trigonal Ti2VS2Se4 (P3m1, No. 156) | DFT (LDA) (remark: doubtful: it includes the strain energy of another functional's geometry) | formation energy -1.02 eV atom⁻¹
hexagonal Bi2AuZr6 (P-62m, No. 189) | rev-vdW-DF2 (remark: doubtful: it includes the strain energy of another functional's geometry) | formation energy -0.41 eV atom⁻¹
hexagonal SnAg3 (P63/mmc, No. 194) | SCAN (remark: doubtful: it includes the strain energy of another functional's geometry) | formation energy 0.02 eV atom⁻¹ [observed: SnAg3 (Pmmn): formation enthalpy -18.8 kJ/mol (extrapolated from measurements at 327 to 427 K, at 298 K, by electromotive force measurements)]
CaCdOS (P63mc) | DFT (r2SCAN) | formation energy -1.91 eV atom⁻¹
tetragonal Bi4Au4Sr (I4/m, No. 87) | hybrid DFT (HSE06) | formation energy -0.24 eV atom⁻¹
Nb3VC3 (R3m) | DFT (r2SCAN) | formation energy -0.65 eV atom⁻¹
trigonal Hg6Mg2S5Se3 (P3m1, No. 156) | PET-OMat-S (machine-learned potential) | formation energy -0.44 eV atom⁻¹
trigonal Cd2PbS3 (P3m1, No. 156) | N12 | formation energy -0.44 eV atom⁻¹
rhombohedral Ga4SbBi3 (R3m, No. 160) | DFT (r2SCAN) | formation energy -0.07 eV atom⁻¹
C14H4Se12 (P-1) | rVV10 | formation energy 0.46 eV atom⁻¹
triclinic C20H28S4 (P-1, No. 2) | SevenNet-l3i5 (machine-learned potential) (remark: doubtful: it includes the strain energy of another functional's geometry) | formation energy -0.10 eV atom⁻¹
orthorhombic MnAlSb2O8 (Cmmm, No. 65) | DFT-PBEsol | formation energy -1.89 eV atom⁻¹
trigonal AlLaO3 (P3m1, No. 156) | revTPSS (remark: doubtful: it includes the strain energy of another functional's geometry) | formation energy -2.77 eV atom⁻¹ [observed: AlLaO3 (perovskite, R-3c): formation enthalpy -1801.6 kJ/mol, or -3.7345 eV/atom (298 K)]
LiAs3O8 (C2/m) | SevenNet-0 (machine-learned potential) | formation energy -1.26 eV atom⁻¹
tetragonal SnAlLiSe4 (I-4, No. 82) | hybrid DFT (HSE06) | formation energy -0.87 eV atom⁻¹
tetragonal CdTi8 (I4/mmm, No. 139) | DFT-PBEsol | formation energy 0.01 eV atom⁻¹
hexagonal Ga6FeGe2 (P-62m, No. 189) | optPBE-vdW | formation energy 0.05 eV atom⁻¹
trigonal Cu2CaSe2 (P-3m1, No. 164) | DFT (r2SCAN) | formation energy -0.98 eV atom⁻¹
cubic PtMnFe2 (Fm-3m, No. 225) | hybrid DFT (HSE06) | formation energy -0.13 eV atom⁻¹
HfPdNiAl (F-43m) | rSCAN | formation energy -0.71 eV atom⁻¹
orthorhombic Al5AgNi2 (Imm2, No. 44) | AM05 (remark: doubtful: it includes the strain energy of another functional's geometry) | formation energy -0.21 eV atom⁻¹
orthorhombic Ga4CoPtSc2 (Amm2, No. 38) | DFT (LDA) (remark: doubtful: it includes the strain energy of another functional's geometry) | formation energy -0.75 eV atom⁻¹
Rb5AgO2S (P4/mmm) | DFT-PBEsol | formation energy -0.96 eV atom⁻¹
C2P4O4Se3 (C2/c) | rVV10 | formation energy -0.56 eV atom⁻¹
monoclinic C6H9N3O2 (P21, No. 4) | r²SCAN+D3(BJ) | formation energy -0.37 eV atom⁻¹
orthorhombic Pb2CaSrTe4 (Imma, No. 74) | hybrid DFT (HSE06) | formation energy -1.15 eV atom⁻¹
tetragonal MoHf4Ge3 (I4/mcm, No. 140) | PET-MAD-S 1.6 (machine-learned potential) | formation energy -0.64 eV atom⁻¹
rhombohedral ZnPb4S2Se3 (R-3m, No. 166) | MS-PBEl (remark: doubtful: it includes the strain energy of another functional's geometry) | formation energy -0.41 eV atom⁻¹
orthorhombic ZnAuLa (Pnma, No. 62) | PET-OMAD-S (machine-learned potential) (remark: doubtful: it relaxed to a cell whose proportions differ from the given one's by over 8%) | formation energy -0.67 eV atom⁻¹
rhombohedral Al3Ga3InSb7 (R3m, No. 160) | DFT (r2SCAN) | formation energy -0.24 eV atom⁻¹
monoclinic Bi2ScZr3La4Sb2 (C2, No. 5) | DFT (r2SCAN) | formation energy -0.83 eV atom⁻¹
cubic PtRe3 (Pm-3m, No. 221) | rMS-RPBEl | formation energy -0.09 eV atom⁻¹